* trigonal KAgBr$_2$ (P$\bar{3}$m1, trigonal): DFT (LDA) calculated maximum gap around the Fermi energy 1.907 eV, calculated energy separation between the highest filled and lowest empty states 1.907 eV
* tetragonal GeO (P4/nmm, tetragonal): DFT (r2SCAN) calculated maximum gap around the Fermi energy 1.045 eV, calculated energy separation between the highest filled and lowest empty states 1.045 eV
* BC8 C, substitutional Ga dopant (Ga$_{\mathrm{C}}$), 1 out of 32: SCAN calculated maximum gap around the Fermi energy 1.465 eV, calculated energy separation between the highest filled and lowest empty states 0.249 eV [experiment: undoped C (diamond II, Fd-3m): band gap = 5.47 eV]
* trigonal ScCu$_2$AlO$_4$ (P$\bar{3}$m1, trigonal): hybrid DFT (HSE06) calculated maximum gap around the Fermi energy 3.474 eV, calculated energy separation between the highest filled and lowest empty states 3.474 eV
* hexagonal BaInBO$_3$F$_2$ (P$\bar{6}$2c, hexagonal), neutral B monovacancy (V$_{\mathrm{B}}$), 48-site supercell: DFT (r2SCAN) calculated maximum gap around the Fermi energy 2.523 eV, calculated energy separation between the highest filled and lowest empty states 0.091 eV
* trigonal HfSSe (P$\bar{3}$m1, trigonal), Sb substituting for S (Sb$_{\mathrm{S}}$), 1 out of 8: hybrid DFT (HSE06) calculated maximum gap around the Fermi energy 0.282 eV, calculated energy separation between the highest filled and lowest empty states 0.000 eV
* Y2TaNbO8 (C2), neutral O vacancy (site 4 of 4), 24-atom cell: DFT-PBE calculated maximum gap around the Fermi energy 2.719 eV, calculated energy separation between the highest filled and lowest empty states 0.888 eV
* orthorhombic Li$_2$Si$_2$O$_5$ (Ccc2, orthorhombic), N substituting for O (N$_{\mathrm{O}}$) (2-fold site), 1 out of 20: DFT-PBE calculated maximum gap around the Fermi energy 3.846 eV, calculated energy separation between the highest filled and lowest empty states 1.028 eV
* In2Ga3AlN6 (P3m1), C substituting for N (site 3 of 6), 1 in 24: DFT-PBEsol (remark: doubtful) calculated maximum gap around the Fermi energy 0.814 eV
* B6N5P (R3): mBJ calculated maximum gap around the Fermi energy 5.001 eV, calculated energy separation between the highest filled and lowest empty states 5.001 eV
* SSeTe₄Y₄ (Imm2, orthorhombic), neutral interstitial O atom (Oᵢ), 30-atom cell: HSE06@PBE calculated maximum gap around the Fermi energy 1.390 eV, calculated energy separation between the highest filled and lowest empty states 1.390 eV
* WTe2, Sc substituting for W in a sheet, 1 in 12: r2SCAN+rVV10 (remark: doubtful) calculated maximum gap around the Fermi energy 0.279 eV
* vacancy-ordered double perovskite Cs$_2$PtBr$_6$: DFT (r2SCAN) calculated maximum gap around the Fermi energy 1.580 eV, calculated energy separation between the highest filled and lowest empty states 1.580 eV [experiment: optical gap = 1.88 eV (powder)]
* stishovite (SiO$_2$) (P4$_2$/mnm, tetragonal), Bi substituting for Si (Bi$_{\mathrm{Si}}$), 1 out of 8: hybrid DFT (HSE06) calculated maximum gap around the Fermi energy 3.108 eV, calculated energy separation between the highest filled and lowest empty states 0.000 eV [experiment: undoped SiO2 (P42/mnm): optical gap = 8.75 eV (single crystal, 290 K, optical absorption threshold)]
* triclinic GaAl$_7$N$_6$P$_2$ (P1, triclinic): DFT-PBEsol calculated maximum gap around the Fermi energy 0.337 eV, calculated energy separation between the highest filled and lowest empty states 0.337 eV
* rhombohedral NaScNCl (R3m, rhombohedral), neutral N monovacancy (V$_{\mathrm{N}}$), 52-site supercell: DFT-PBEsol calculated maximum gap around the Fermi energy 1.685 eV, calculated energy separation between the highest filled and lowest empty states 0.199 eV
* rhombohedral Mg$_3$GaAlO$_6$ (R3m, rhombohedral): hybrid DFT (HSE06) calculated maximum gap around the Fermi energy 4.518 eV, calculated energy separation between the highest filled and lowest empty states 4.518 eV
* Cd5Hg2ZnSe8 (P1): hybrid DFT (HSE06) calculated maximum gap around the Fermi energy 1.093 eV, calculated energy separation between the highest filled and lowest empty states 1.093 eV
* Be3CS (P3m1), under -1.2% of biaxial strain in the (0001) plane (on the ordered crystal's own axes): DFT (LDA) calculated maximum gap around the Fermi energy 1.363 eV, calculated energy separation between the highest filled and lowest empty states 1.363 eV
* trigonal K$_3$TaSb$_2$O$_9$ (P$\bar{3}$m1, trigonal): HSE06@PBE calculated maximum gap around the Fermi energy 3.317 eV, calculated energy separation between the highest filled and lowest empty states 3.317 eV
* InGa2N3 (Cmc21): revPBE+D3(BJ) calculated maximum gap around the Fermi energy 0.991 eV, calculated energy separation between the highest filled and lowest empty states 0.991 eV
* rhombohedral Zn$_2$GaAl$_3$O$_8$ (R$\bar{3}$m, rhombohedral): HSE06@PBE calculated maximum gap around the Fermi energy 5.194 eV, calculated energy separation between the highest filled and lowest empty states 5.194 eV
* Na6MnCl8 (Fm-3m), neutral Cl vacancy (6-fold site), 30-atom cell: DFT-PBEsol (remark: doubtful) calculated maximum gap around the Fermi energy 1.645 eV, calculated energy separation between the highest filled and lowest empty states 0.173 eV
* monoclinic ordered Ge$_{1.5}$Si$_{1.5}$N$_4$ (Cc, monoclinic): HSE06@PBE calculated maximum gap around the Fermi energy 4.975 eV, calculated energy separation between the highest filled and lowest empty states 4.975 eV
* chalcopyrite AgInS2 (I-42d), Zn substituting for Ag, 12.5% Zn: DFT-PBEsol calculated maximum gap around the Fermi energy 0.208 eV, calculated energy separation between the highest filled and lowest empty states 0.000 eV [experiment: undoped AgInS2 (chalcopyrite, I-42d): band gap = 1.9 eV]
* hexagonal Sc₂OSSe (P6₃mc, no. 186): DFT-PBE calculated maximum gap around the Fermi energy 0.415 eV, calculated energy separation between the highest filled and lowest empty states 0.415 eV
* chalcopyrite NaPN2 (I-42d): PBE0@PBE calculated maximum gap around the Fermi energy 6.888 eV, calculated energy separation between the highest filled and lowest empty states 6.888 eV
* trigonal ordered Sn$_{0.2}$Si$_{0.8}$C (P3m1, trigonal): hybrid DFT (HSE06) calculated maximum gap around the Fermi energy 1.726 eV, calculated energy separation between the highest filled and lowest empty states 1.726 eV
* alpha-Ga$_4$GeO$_8$: PBE+D3 calculated maximum gap around the Fermi energy 2.241 eV, calculated energy separation between the highest filled and lowest empty states 2.241 eV
* CdBe4S3Se2 (Cm), neutral Be vacancy (site 2 of 4), 30-atom cell: DFT-PBEsol (remark: doubtful: the moment doesn't fit the electron count, so bands are partly filled on this k-mesh) calculated maximum gap around the Fermi energy 1.942 eV, calculated energy separation between the highest filled and lowest empty states 0.000 eV
* KBBF (KBe2BO3F2) (R32), neutral K vacancy, 36-atom cell: HSE06+D3(BJ) calculated maximum gap around the Fermi energy 7.859 eV, calculated energy separation between the highest filled and lowest empty states 0.000 eV, net spin magnetic moment per cell 1 μB, maximum local spin moment 0.168 μB [experiment: undoped KBe2BO3F2 (R32): optical gap = 8.45 eV (UV absorption edge)]
* orthorhombic ordered Si$_{0.5}$Ge$_{0.5}$ (Pmma, orthorhombic), Bi substituting for Ge (Bi$_{\mathrm{Ge}}$) (next to 2 Ge and 2 Si), 1 out of 16: GFN1-xTB (tight binding) calculated maximum gap around the Fermi energy 0.242 eV, calculated energy separation between the highest filled and lowest empty states 0.000 eV [experiment: Si0.5Ge0.5 (alloy, amorphous): optical gap = 1.43 eV (film, hydrogenated a-Si,Ge:H, about 50 at.% Ge, magnetron sputtered, Tauc plot)]